Simulation summary

| Crystal | Space group | System | Method | Remark | Result | experiment |
|---|---|---|---|---|---|---|
| S5SbScSn2 | R3m | - | HSE06 hybrid DFT | - | calculated min. direct gap 0.185 eV | - |
| Al4BSb5 | I-4 | - | HSEsol | - | calculated min. direct gap 2.068 eV | - |
| Ge2PbSi5 | I-42m | - | HSE06 hybrid DFT | - | calculated min. direct gap 0.896 eV | - |
| Be2SnGeBi2As2 | C2 | - | HISS | doubtful | calculated min. direct gap 0.638 eV | - |
| Mg2SeTe | R-3m | - | HSE06 hybrid DFT | - | calculated min. direct gap 2.075 eV | - |
| HgMg3S4 | P-43m | - | DFT-LDA | - | calculated min. direct gap 1.972 eV | - |
| CdLiPS4 | I-4 | - | DD-RSH-CAM | - | calculated min. direct gap 5.205 eV | - |
| Ga2Te5 (digallium pentatelluride) | I4/m | under uniaxial strain of +2.4% in the [001] direction, other dimensions fixed | AM05 | - | calculated min. direct gap 0.925 eV | Ga2Te5 (I4/m): smallest direct gap = 1.36 eV (film, optical absorption corrected for scattering) |
| NaLiGa2Te4 | I-4 | - | LDA (VWN) | - | calculated min. direct gap 1.458 eV | - |
| AsB2N | P-4m2 | - | HSE06 hybrid DFT | - | calculated min. direct gap 0.675 eV | - |
| BeSSe4Zn4 | R3m | - | DD-r2SCANH | - | calculated min. direct gap 3.255 eV | - |
| AgBr4Li3 | I-42m | - | HSE06 hybrid DFT | - | calculated min. direct gap 4.509 eV | - |
| O3PdTe | P21/m | (001)-plane biaxial strain: -1% | r2SCAN+rVV10 | - | calculated min. direct gap 1.017 eV | - |
| HgCN2 (mercury(II) cyanamide) | P21/c | (010)-plane biaxial strain: -1.5% | r2SCAN+SOC | - | calculated min. direct gap 2.323 eV | - |
| BrI3Mg2 | Pm | uniaxial strain ∥ [010]: +3% | HLE17 | - | calculated min. direct gap 4.421 eV | - |
| CO2 (carbon dioxide) | Cc | - | DD-RSH-CAM | - | calculated min. direct gap 12.71 eV | - |
| AsAuS2 | Pm | at the lattice parameters of AuPS2 | HSE06+D3 | - | calculated min. direct gap 1.474 eV | - |
| W3MoSe8 | P-6m2 | -2.4% biaxial strain in the (0001) plane | HSE06 hybrid DFT | - | calculated min. direct gap 1.955 eV | - |
| Cu2HgS2Se2Sn | C2 | - | HSE06 hybrid DFT | - | calculated min. direct gap 0.609 eV; direction-averaged hole mass m_h (harmonic mean) 0.239 mₑ | - |
| Cd2Te3Zn | Imm2 | - | revTPSS | - | calculated min. direct gap 0.984 eV | - |
| Cu2S3Si | Cmc21 | - | HISS+SOC | - | calculated min. direct gap 3.059 eV | Cu2S3Si (Cc): band gap = 2.56 eV (powder) |
| SrCdAsI | R-3m | -2% biaxial strain in the (0001) plane | CAM-B3LYP | doubtful: the k-mesh, or the interpolation on it, may be too coarse | calculated min. direct gap 4.780 eV | - |
| InN2Sc | P4/nmm | (001)-plane biaxial strain: +0.75% | HSE06 hybrid DFT | - | calculated min. direct gap 1.728 eV | - |
| H6IrRbSr | F-43m | at the lattice parameters of CsSrIrH6 | HSE06 hybrid DFT | - | calculated min. direct gap 4.382 eV | - |
| C2GeSi | P-4m2 | (001) biaxial strain, ε_∥ = +3%, ε_⊥ = 0 | DFT-LDA | - | calculated min. direct gap 1.761 eV | - |
| Ba4PBiO | I4mm | +0.75% shear strain between [100] and [001] | HSEsol | - | calculated min. direct gap 1.027 eV; E(ε) − E(0) 0.102 meV atom⁻¹; σ_shear 0.128 GPa | - |
| Li4AgCl5 | R3m | - | HSE06 hybrid DFT | - | calculated min. direct gap 4.212 eV | - |
| Br4ClIIn2 | Cm | at the lattice parameters of Sc2Br4ICl | DD-r2SCANH | - | calculated min. direct gap 4.616 eV | - |
| Ge3O4Sn | Pm | - | TASK | - | calculated min. direct gap 2.426 eV | - |
| zinc-blende beryllium sulfide | F-43m | - | GW (G0W0@r2SCAN) | - | calculated min. direct gap 7.504 eV | - |
| Y2S3 (yttrium sulfide) | C2/m | at the lattice parameters of Sc2S3 | HSE06 hybrid DFT | - | calculated min. direct gap 2.331 eV | unstrained Y2S3 (monoclinic, P21/m): band gap = 2.58 eV |
| Ga2Al3P4As | Imm2 | at 2 GPa | GGA-PBEsol | - | calculated min. direct gap 1.405 eV | - |